DFT results

r²SCAN run on tetragonal ordered CdGe0.5Si0.5P2 in I-4, No. 82 finished: volume = 22 Å³ per atom
r²SCAN run on rhombohedral Ti8N5 in R-3m, No. 166 finished: volume = 11 Å³ per atom
r²SCAN run on Ga3SiCN3 in Pm finished: volume = 11 Å³ per atom
r²SCAN run on CaCN2 in R-3m finished: volume = 14 Å³ per atom [measured: volume 14.54 Å³/atom (diffraction)]